Simulation summary

With r²SCAN, we obtain for Ni substituting for Rh (Ni_{Rh}) in BaRh3B2 (P6/mmm) (1 in every 18 substituted) a mean density of states in a window of roughly ±0.4 eV centred on EF of 0.325 states/eV per atom.
Calculations on a neutral Au monovacancy (V_{Au}) (site 1 of 2) in Nb13Au3 (Pmmm) (supercell of 32 atoms) with GGA-PBEsol yield a mean density of states in a window of roughly ±0.4 eV centred on EF of 1.112 states/eV per atom.
With LDA, we obtain for Ta substituting for Mo (Ta_{Mo}) in D019 MoIr3 (1 in every 6 substituted) a mean density of states in a window of roughly ±0.4 eV centred on EF of 0.573 states/eV per atom.
Calculations on a neutral Se monovacancy (V_{Se}) (next to 4 Sc) in MgYSc4Se8 (R3m) (supercell of 28 atoms) with GGA-PBEsol yield a mean density of states in a window of roughly ±0.4 eV centred on EF of 0.566 states/eV per atom.
Calculations on Bi substituting for P in YCo2P2 (P-3m1) (1 in 12) with LDA yield a mean density of states in a window of roughly ±0.4 eV centred on EF of 0.702 states/eV per atom.
With r²SCAN, we obtain for the neutral Yb self-interstitial (Yb_{i}) in half-Heusler YbPdBi (supercell of 24 atoms) (remark: doubtful) a mean density of states in a window of roughly ±0.4 eV centred on EF of 5.576 states/eV per atom.
Calculations on a neutral Zn monovacancy (V_{Zn}) in MgPd2Zn (I4/mmm) (supercell of 32 atoms) with r²SCAN+SOC yield a mean density of states in a window of roughly ±0.4 eV centred on EF of 0.243 states/eV per atom.
With r²SCAN, we obtain for a neutral Ni monovacancy (V_{Ni}) in Sc3Pd2Ni (P4/mmm) (supercell of 24 atoms) a mean density of states in a window of roughly ±0.4 eV centred on EF of 0.663 states/eV per atom.
Calculations on UPdIn (P31m) with HSE06 yield a mean density of states in a window of roughly ±0.4 eV centred on EF of 0.470 states/eV per atom, a spin polarization around the Fermi energy of 11.95 % and a maximum site-projected spin moment of 2.062 Bohr magnetons. In experiments on UPdIn (P-62m), the ordered moment is 1.5 μB (for U).
With r²SCAN, we obtain for Sn substituting for Si (Sn_{Si}) (site 2 of 2) in WTiSi2C4 (P3m1) (with 5.56% tin) (remark: doubtful: the cells may differ in a second way, such as a distortion that only some of them made, so their differences needn't come from the stated change) a mean density of states in a window of roughly ±0.4 eV centred on EF of 0.223 states/eV per atom.
Calculations on a neutral W antisite on the Mo site (W_{Mo}) in TaVW4Mo2 (P-4m2) (supercell of 32 atoms) with GGA-PBEsol yield a mean density of states in a window of roughly ±0.4 eV centred on EF of 0.452 states/eV per atom.
With HSE06, we obtain for a neutral Co vacancy (next to 8 Co and 4 Cu) in Co5NiCu2 (Pmm2) (32-atom cell) (remark: doubtful: the cells may be in different spin or electronic states, so their differences needn't come from the stated change) a mean density of states in a window of roughly ±0.4 eV centred on EF of 0.282 states/eV per atom, a spin polarization around the Fermi energy of -20.47 %, a total spin magnetic moment of the cell of 40.34 Bohr magnetons and a maximum site-projected spin moment of 2.154 Bohr magnetons.
With GGA-PBEsol, we obtain for In substituting for Sn (In_{Sn}) in paolovite (Pd2Sn) (1 in every 8 substituted) a mean density of states in a window of roughly ±0.4 eV centred on EF of 0.341 states/eV per atom.
Calculations on Ag2NiAu (Cmmm) with HSE06 yield a mean density of states in a window of roughly ±0.4 eV centred on EF of 0.430 states/eV per atom.
With LAK, we obtain for Mg7PbGe4 (Cm) (large pair separation) a mean density of states in a window of roughly ±0.4 eV centred on EF of 0.215 states/eV per atom.
With GGA-PBEsol, we obtain for Ag substituting for Pd (Ag_{Pd}) (10-fold site) in Pd2GeSi (P4mm) (1 in every 16 substituted) a mean density of states in a window of roughly ±0.4 eV centred on EF of 0.319 states/eV per atom.